Ga5NP4 [I-4]
functional: MACE-MPA-0+D3(BJ) (machine-learned potential)
average volume per atom: 18.0 A^3/atom

YLu3Si4 [Cm]
functional: PBEsol
average volume per atom: 19.8 A^3/atom

InSiO3 [P-31m]
functional: HSE06
average volume per atom: 13.3 A^3/atom

Y5RuIr4 [P4/mmm]
functional: r2SCAN
average volume per atom: 19.8 A^3/atom

GaAlP₂Te₄Se₄ [P1]
functional: WC
remark: doubtful: it relaxed to a cell whose proportions differ from the given one's by over 8%
average volume per atom: 28.8 A^3/atom

SrBaSi [F4̄3m]
functional: r2SCAN
average volume per atom: 40.1 A^3/atom

TaInO₄ [Cmmm]
functional: r2SCAN+D3(BJ)-ATM
average volume per atom: 12.3 A^3/atom
experimental value: TaInO4 (P2/c): volume = 11.98 Å³/atom (diffraction)

Zr₂Hf₃C₂N₃ [I4mm]
functional: SevenNet-0 (machine-learned potential)
average volume per atom: 12.3 A^3/atom